{"formula": "hexagonal LaNiSbH2", "sg": "P6_3/mmc", "xc": "r2SCAN", "average volume per atom [Å^3/atom]": 14.7}
{"formula": "tetragonal Ba-Ga compound BaGa4", "sg": "I4/mmm", "xc": "r2SCAN", "DOS at the Fermi level [per eV per atom]": 0.25}
{"formula": "trigonal cesium lutetium molybdenum oxide (CsLuMo2O8)", "sg": "P-3m1", "xc": "r2SCAN", "calculated smallest direct band-gap energy Eg,dir [eV]": 4.52}
{"formula": "monoclinic silver gold selenide (Ag4AuSe2)", "sg": "Cc", "xc": "r2SCAN", "mean Bader charge on silver atoms [e]": 0.30, "mean Bader charge on gold atoms [e]": -0.25, "mean Bader charge on selenium atoms [e]": -0.48}
{"formula": "tetragonal silver copper tantalum sulfide (AgCu2TaS4)", "sg": "I-42m", "xc": "r2SCAN", "calculated band gap Eg [eV]": 0.77}
{"formula": "orthorhombic RbCaAsO4", "sg": "Cmcm", "xc": "r2SCAN", "c-axis hole effective mass [m0]": 1.1, "b-axis hole effective mass [m0]": 19}
{"formula": "orthorhombic La-Au-Sn compound La4Au3Sn", "sg": "Pmm2", "xc": "r2SCAN", "plasma frequency ωp [eV]": 2.85, "root mean square (RMS) electron velocity on the Fermi surface [×10⁵ m/s]": 3.23, "ρ0λ product [×10⁻¹⁶ Ω m²]": 21.4, "minimum plasma energy ħω_p [eV]": 1.77, "largest principal plasma frequency [eV]": 3.38, "figure of merit ρλ along the optimal transport axis [×10⁻¹⁶ Ω m²]": 16.6}
{"formula": "tetragonal titanium aluminum antimonide (Ti10AlSb5)", "sg": "I422", "xc": "r2SCAN", "formation energy per atom [eV per atom]": -0.58}
{"formula": "cubic Sc-Rh-Ga compound ScRhGa3", "sg": "Pm-3m", "xc": "r2SCAN", "reflection dip wavelength λ_dip [nm]": 470, "reflectance R(λ_dip) [%]": 46}
{"formula": "triclinic Zr2ON2", "sg": "P1", "xc": "HSE06", "calculated band gap Eg [eV]": 2.80}
{"formula": "LaIrCd", "sg": "Cmcm", "xc": "r2SCAN", "spectral reflectance R(λ) at 450 nm [%]": 55, "spectral reflectance R(λ) at 550 nm [%]": 52, "spectral reflectance R(λ) at 633 nm [%]": 54, "spectral reflectance R(λ) at 650 nm [%]": 54}
{"formula": "hexagonal zirconium palladium phosphide (ZrPdP)", "sg": "P-62m", "xc": "r2SCAN", "resistivity × MFP, worst axis [×10⁻¹⁶ Ω m²]": 19.1}
{"formula": "Nb2PdSn", "sg": "Immm", "xc": "r2SCAN", "elastic constant C11 [GPa]": 199, "elastic constant C12 [GPa]": 190, "elastic constant C13 [GPa]": 135, "elastic constant C22 [GPa]": 221, "elastic constant C23 [GPa]": 113, "elastic constant C33 [GPa]": 269}
{"formula": "monoclinic La-Sc-Ga compound La2Sc3Ga4", "sg": "P2_1/c", "xc": "r2SCAN", "formation energy per atom [eV per atom]": -0.67}
{"formula": "Y4CoSe3", "sg": "P2/c", "xc": "r2SCAN", "electric field gradient (EFG) Vzz at cobalt nuclei [×10²¹ V/m²]": -0.53, "asymmetry parameter of the electric field gradient at Co": 0.89, "abs(CQ) for Co [MHz]": 5.39, "highest-frequency Co NQR line [MHz]": 1.06}
{"formula": "Ca5(PO4)3Br", "sg": "P63/m", "xc": "r2SCAN", "n-type DOS effective mass [m0]": 0.50, "conduction band effective density of states Nc at 300 K [cm⁻³]": 9e+18, "CB1–CB2 separation [eV]": 0.15, "hole effective mass mp* [m0]": 0.82, "m*_DOS,h [m0]": 4.8, "Nv at 300 K [cm⁻³]": 2.7e+20}
{"formula": "monoclinic Na4MgSi2Se6", "sg": "C2", "xc": "HSE06", "calculated smallest direct band-gap energy Eg,dir [eV]": 3.78, "calculated energy gap including spin-orbit interaction [eV]": 3.70, "observed": "band gap = 2.85 eV (UV-vis-NIR diffuse reflectance), band gap = 2.85 eV (monoclinic)"}
{"formula": "orthorhombic palladium silver selenide (Pd2AgSe)", "sg": "Cmcm", "xc": "r2SCAN", "elastic constant C11 [GPa]": 134, "elastic constant C12 [GPa]": 121, "elastic constant C13 [GPa]": 103, "elastic constant C22 [GPa]": 133, "elastic constant C23 [GPa]": 111, "elastic constant C33 [GPa]": 157}
{"formula": "triclinic yttrium palladium fluoride (YPdF5)", "sg": "P-1", "xc": "r2SCAN", "calculated band gap Eg [eV]": 1.82}
{"formula": "triclinic Zr3PoCl7", "sg": "P1", "xc": "r²SCAN+rVV10", "magnetization M [Bohr magnetons per atom]": 0.00}
{"formula": "hexagonal Zr-Co-Ru compound Zr2Co3Ru", "sg": "P6_3/mmc", "xc": "r2SCAN", "calculated band gap Eg [eV]": 0.00}
{"formula": "tetragonal Y-Ir-Ag compound Y5IrAg4", "sg": "P4/mmm", "xc": "r2SCAN", "imaginary part of the interband dielectric function at 3 eV": 6.5, "imaginary part of the interband dielectric function at 5 eV": 7.4}
{"formula": "orthorhombic Mg-Zr-V compound Mg14ZrV", "sg": "Amm2", "xc": "r2SCAN", "mean Bader charge on magnesium atoms [e]": 0.55, "mean Bader charge on zirconium atoms [e]": -4.17, "mean Bader charge on vanadium atoms [e]": -3.08}
{"formula": "tetragonal Mn-Pd-Zn compound MnPd15Zn4", "sg": "P4/mmm", "xc": "r2SCAN", "mean Bader charge on manganese atoms [e]": 0.98, "mean Bader charge on palladium atoms [e]": -0.22, "mean Bader charge on zinc atoms [e]": 0.58}